| Crystal | Symmetry | Case | Theory | Magnetic moment [Bohr magnetons per atom] | experiment |
|---|---|---|---|---|---|
| Fe$_{3}$Ni$_{2}$ | Fmmm | +1% biaxial strain in the (001) plane, other dimensions held | rSCAN | 1.88 | unstrained Fe0.6Ni0.4 (alloy, Fm-3m): saturation moment per atom = 1.78 μB (magnetisation) |
| Fe$_{6}$Al$_{2}$SnSi$_{3}$ | P3m1 | - | PBE | 0.68 | - |
| ZrTi$_{2}$TaVN$_{5}$ | Imm2 | -1.5% uniaxial strain along [001] | r2SCAN | 0.18 | - |
| C1b MnPtSn | - | - | r2SCAN | 1.32 | saturation moment per atom = 1.14 μB (C1b) |
| Mn$_{2}$NiGaN | P4/mmm | +3.6% shear strain between [001] and [100] | PBEsol | 0.66 | - |
| K$_{2}$Fe$_{3}$SnF$_{12}$ | C2/m | - | PBE+U | 0.22 | - |
| CrVO3 | R32 | -2% biaxial strain in the (0001) plane | PBE+U | 0.00 | - |
| LaBiRu2O6 | R32 | at 7.5 GPa | SCAN | 0.20 | - |
| Fe2CoPd2Ni3 | C2/m | +0.8% biaxial strain in the (010) plane | PBEsol | 1.26 | - |
| Ni (nickel) | P6$_{3}$/mmc | - | r2SCAN | 0.70 | Ni (fcc, Fm-3m): saturation moment per atom = 0.606 μB (0 K) |
| LaGdO$_{3}$ (lanthanum gadolinium oxide) | P3m1 | -1% biaxial strain in the (0001) plane | PBE | 1.40 | - |
| CsKMn2F6 | P4/mmm | - | r2SCAN | 0.00 | - |
| NiGa$_{2}$S$_{4}$ (nickel thiogallate) | C2/m | +1.5% uniaxial strain along [010] | B3LYP | 0.00 | - |
| CeOTe | P3m1 | - | HSE06 | 0.05 | - |
| SrCaRu$_{2}$O$_{6}$ | Imm2 | - | LDA+U | 0.21 | - |
| BaMn$_{2}$SnO$_{6}$ | P4/mmm | at 1.5 GPa | LDA | 0.59 | - |